Simulation summary

Compound & Space group & System & Functional & Remark & Result & measured \\
\hline
Pd$_{6}$Cu$_{6}$In$_{2}$Sn & C2/m, no. 12 & - & GGA-PBEsol & - & calculated energy gap 0.00 eV & - \\
CuGaSn & R$\bar{3}$m, no. 166 & (10$\bar{1}$1)-oriented surface, slab thickness = 11.0 Å & TASK & - & DOS near E$_{F}$ (about ±0.2 eV) 0.280 states/eV per atom & - \\
VCrRuGa & F-43m & (110) surface, 4.2 Å film & r²SCAN & doubtful & total magnetic moment per atom 0.52 Bohr magnetons per atom & - \\
HgMg$_{3}$Te$_{4}$ & Pmm2, no. 25 & - & PET-OMat-S (machine-learned potential) & - & polycrystalline shear modulus in the Voigt-Reuss-Hill approximation 10.67 GPa; Hill-averaged Young's modulus 28.95 GPa; Γ-point frequency of the computational cell's topmost phonon branch 262.8 1/cm; ν$_{H}$ 0.357; longitudinal acoustic velocity (polycrystalline average) 3.216 km s⁻¹; polycrystalline transverse sound velocity 1.517 km s⁻¹ & - \\
RbScO$_{2}$ & - & slab cut parallel to the (110) plane, ca. 10 Å thick, in the ordered crystal's own setting, outermost Rb sites occupied by Cs & HISS & - & CBM depth below vacuum 1.03 eV & - \\
RuLaBa₂O₆ & #2 & Br_O (site 3 of 3), 1/18 substitution & GGA-PBEsol & not the ground state & calculated largest spacing between adjacent energy levels near the Fermi level 1.066 eV; calculated E$_{LUMO}$ − E$_{HOMO}$ 0.000 eV & - \\
RhPt$_{3}$In & Cmcm, no. 63 & - & r2SCAN+D3(BJ)-ATM & - & average volume per atom 15.6 A^3/atom & - \\
FeAlF6 & P-31c & neutral Al-on-Fe antisite, 48-atom cell, from the pure elements & HSE & - & energy of formation -3.94 eV & - \\
Sc$_{12}$FeAl$_{3}$ & P4/mmm, no. 123 & - & r²SCAN & - & maximum atom-resolved spin moment 3.141 Bohr magnetons & - \\
Ge$_{7}$Si & P2$_{1}$/m, no. 11 & - & HSE & - & calculated largest spacing between adjacent energy levels near the Fermi level 0.482 eV; calculated E$_{LUMO}$ − E$_{HOMO}$ 0.482 eV & - \\
VZrCN & R$\bar{3}$m, no. 166 & neutral zirconium-on-vanadium antisite defect (Zr$_{\mathrm{V}}$), 32-site supercell, all Δμ = 0 relative to the elemental phases & LDA & doubtful: it includes the strain energy of another functional's geometry & energy of formation -2.05 eV & - \\
Fe$_{8}$CoNi & P3m1, no. 156 & - & MACE-MPA-0 (machine-learned potential) & - & B$_{0}$ 63 GPa & - \\
Sb$_{3}$Se$_{4}$ & R$\bar{3}$m, no. 166 & atomically thin sheet, thickness of 2 layers & rVV10 & - & cleaving energy 0.42 J/m^2 & - \\
In$_{2}$GaAlP$_{4}$ & Pm, no. 6 & neutral gallium monovacancy (V$_{\mathrm{Ga}}$) (site 1 of 2), 32-site supercell, all Δμ = 0 relative to the elemental phases & GGA-PBEsol & - & energy of formation 4.06 eV & - \\
La$_{2}$YRhPd$_{2}$Sn$_{3}$ & Amm2, no. 38 & (010)-oriented surface, slab thickness = 19.6 Å & GGA-PBEsol & - & DOS near E$_{F}$ (about ±0.2 eV) 0.544 states/eV per atom & - \\
Sr3YPd8 & Cm & - & r²SCAN & - & DOS near E$_{F}$ (about ±0.4 eV) 0.469 states/eV per atom & - \\
MnCo$_{4}$Ga$_{3}$ & R$\bar{3}$m, no. 166 & - & PBEsol+DMFT & - & largest paramagnetic-state d-shell local moment at long times 3.341 Bohr magnetons; highest instantaneous on-site magnetic moment of the d electrons 3.540 Bohr magnetons & - \\
PtCu$_{3}$ & R$\bar{3}$m, no. 166 & - & r²SCAN & - & formation energy per atom -0.06 eV per atom & PtCu3 (Pm-3m): formation enthalpy -43.2 kJ/mol \\
In$_{2}$Sb$_{4}$Te$_{9}$ & Cm, no. 8 & atomically thin sheet, 1 layer thick & sX-LDA & - & calculated smallest direct gap 0.859 eV & - \\
CoCuIn2 & P6/mmm & neutral Cu-on-In antisite (next to 6 Co), 36-atom cell, from the pure elements & GGA-PBEsol & - & energy of formation 1.53 eV & - \\
Co3Ni & R-3m & (11-20) surface, 3.7 Å film & HSE03 & doubtful: it includes the strain energy of another functional's geometry & surface energy per unit area 1.96 J/m^2 & - \\
Ti$_{2}$TaNbRu$_{2}$Al$_{10}$ & I4/mmm, no. 139 & - & SOGGA & - & DOS near E$_{F}$ (about ±0.4 eV) 0.642 states/eV per atom; ΔH$_{mix}$ relative to TiTaRuAl$_{5}$ (P4/mmm) and TiNbRuAl$_{5}$ (P4/mmm) -0.164 meV per atom & - \\
AlCl3 & R-3 & sheet, 2 layers & r2SCAN+D3(BJ) & - & CBM depth below vacuum 2.06 eV & - \\
MgSiO$_{3}$ post-perovskite & Cmcm, no. 63 & rhenium dopant on a magnesium site (Re$_{\mathrm{Mg}}$), x_Re = 25% & r²SCAN & doubtful: two programs disagree under PBEsol & maximum atom-resolved spin moment 0.543 Bohr magnetons & - \\